Calculated properties

With r²SCAN, we obtain for Ti2NiIr (space group I4/mmm) a mean atomic volume of 14.1 Å^3/atom.
Calculations on HoNiSi (space group Pnma) with r²SCAN yield a mean atomic volume of 16.6 Å^3/atom.
With HSE, we obtain for HgZnF4 (space group No. 65) a mean atomic volume of 14.2 Å^3/atom.
Calculations on LuAgTe2 (space group No. 164) with r2SCAN+rVV10 yield a mean atomic volume of 27.4 Å^3/atom.
Calculations on PdCuSn (space group No. 194) with r²SCAN yield a mean atomic volume of 16.3 Å^3/atom.
With r²SCAN, we obtain for Sr3Er4O9 (space group No. 146) a mean atomic volume of 15.7 Å^3/atom.
With r²SCAN, we obtain for Sc2P (space group R-3m) a mean atomic volume of 21.9 Å^3/atom.
Calculations on Li4Ti3O7 (space group No. 146) (spin-unpolarized) with r2SCAN+U yield a mean atomic volume of 8.8 Å^3/atom.
With r²SCAN, we obtain for K2MoO4 (space group P-3m1) a mean atomic volume of 18.8 Å^3/atom. When K2MoO4 (C2/m) is measured, the volume is 18.21 Å³/atom (diffraction).
With r²SCAN, we obtain for La3Fe2Ti2O12 (space group No. 146) a mean atomic volume of 12.7 Å^3/atom.
Calculations on Li4ZnIrO6 (space group No. 12) with r²SCAN yield a mean atomic volume of 8.9 Å^3/atom.
Calculations on NaYHg2O4 (space group No. 166) with r²SCAN yield a mean atomic volume of 17.1 Å^3/atom.
With HSE, we obtain for double perovskite Ca2MnWO6 a mean atomic volume of 12.0 Å^3/atom.
With r2SCAN+rVV10, we obtain for CaPbCl4 (space group I41/amd) a mean atomic volume of 26.4 Å^3/atom.
With r²SCAN, we obtain for YCo3NiCu (space group No. 187) a mean atomic volume of 13.7 Å^3/atom.
Calculations on Sr2CuPdO4 (space group P21/m) with r2SCAN+rVV10 yield a mean atomic volume of 14.5 Å^3/atom.
Calculations on I4O10 (space group No. 2) with r2SCAN+rVV10 yield a mean atomic volume of 16.5 Å^3/atom.
With HSE, we obtain for CuPN2 (space group No. 122) a mean atomic volume of 9.6 Å^3/atom.
With r2SCAN+U, we obtain for PbNi3O6 (space group No. 2) a mean atomic volume of 11.8 Å^3/atom.
Calculations on Zr5Nb7N3 (space group No. 123) with r²SCAN yield a mean atomic volume of 16.3 Å^3/atom.
With r²SCAN, we obtain for Mo7O(P2O7)6 (space group Cm) a mean atomic volume of 13.6 Å^3/atom.
With GGA-PBE, we obtain for Bi2GeO4F2 (space group No. 139) a mean atomic volume of 13.6 Å^3/atom.
With r²SCAN, we obtain for cubic CdMn7O12 a mean atomic volume of 9.9 Å^3/atom.
With r²SCAN, we obtain for InNb2Mo2O6 (space group No. 127) a mean atomic volume of 12.9 Å^3/atom.
With r²SCAN, we obtain for Na2Cr2O7 (space group C2/m) a mean atomic volume of 14.6 Å^3/atom. In the lab, Na2Cr2O7 (P-1) shows a volume of 14.51 Å³/atom (diffraction).
Calculations on KCrSe (space group P4/nmm) with r²SCAN yield a mean atomic volume of 24.7 Å^3/atom.
With r²SCAN, we obtain for MgRu4Sn3 (space group No. 229) a mean atomic volume of 15.9 Å^3/atom.
With r²SCAN, we obtain for YRhIn5 (space group No. 123) a mean atomic volume of 22.8 Å^3/atom.
Calculations on CoIBr (space group No. 9) with r²SCAN yield a mean atomic volume of 34.3 Å^3/atom.
With r2SCAN+rVV10, we obtain for NaLiPb2F6 (space group No. 225) a mean atomic volume of 12.3 Å^3/atom.
With r²SCAN, we obtain for La2MgAl2 (space group No. 127) (spin-unpolarized) a mean atomic volume of 28.3 Å^3/atom.
Calculations on CsEr2Cl7 (space group No. 5) with vdW-DF3-opt2 yield a mean atomic volume of 29.4 Å^3/atom.